Calculated properties

[HSE06@PBE] beta-Sn3N4 (space group P63/m), (0001) surface, 5.2 Å film: ionisation energy = 6.47 eV [observed: Sn3N4 (Fd-3m): ionisation energy = 5.9 eV (film)]
[GGA-PBEsol] Hf2CoNi2PtSi4 (space group Cm): crystal density = 10.13 g/cc, mean distance to the closest neighbouring atom = 2.371 Å, lattice parameter along the a axis = 10.50 Å, lattice constant b = 3.749 Å, c-axis lattice parameter = 7.491 Å, cell angle beta (conventional cell) = 110.9 °